Calculated properties

crystal & space group & case & lab value & method & remark & volume [Å^3/atom] \\
\hline
WMo & Cmmm & -1.5% biaxial strain in the (010) plane & - & EAM (force field) & - & 16 \\
Na2PtVO4 & C2/m & - & - & DFT (PBE) & - & 14 \\
Er2YCo & Pnma & - & - & DFT (PBE) & - & 25 \\
CoAg3 & Pmm2 & - & - & EAM (force field) & - & 16 \\
cesium iodide (CsI) & Fm-3m & - & CsI (Pm-3m): volume = 47.62 Å³/atom (diffraction) & LAK & - & 58 \\
PtNi3Si4 & Pm & +1.2% biaxial strain in the (010) plane & - & DFT (PBE) & - & 13 \\
Ba4HfZr3O12 & Im-3m & - & - & PET-OMAD-S (machine-learned potential) & - & 15 \\
ordered W0.75Mo0.25O3 & P4/mmm & +0.5% biaxial strain in the (001) plane & - & SevenNet-0 (machine-learned potential) & - & 15 \\
RbLuSe2 & R-3m & -1.5% uniaxial strain along [0001] & unstrained RbLuSe2 (R-3m): volume = 29.06 Å³/atom (153 K, diffraction) & SevenNet-0+D3(BJ) (machine-learned potential) & - & 29 \\
FeHI & P6_3/mmc & - & - & SevenNet-0 (machine-learned potential) & not the ground state; doubtful: it relaxed to a cell whose proportions differ from the given one's by over 8% & 18 \\
TmP & Fm-3m & - & - & r2SCAN+D4 & not the ground state & 22 \\
ordered HgS0.5Se0.5 & P3m1 & - & - & DFT (PBE) & - & 29 \\
fluorite-type silicon dioxide & - & - & SiO2 (P3221): volume = 12.55 Å³/atom (diffraction) & DFT (PBEsol) & - & 8 \\
TaVO5 & P2_1/m & -2% biaxial strain in the (100) plane & unstrained TaVO5 (Pnma): volume = 16.19 Å³/atom (diffraction) & PET-OMAD-S (machine-learned potential) & - & 13 \\
SbI3 & P63 & - & SbI3 (R-3): volume = 42.20 Å³/atom (diffraction) & DFT-LDA & - & 38 \\
InB3P2Sb2 & Pm & - & - & MACE-MPA-0 (machine-learned potential) & - & 18 \\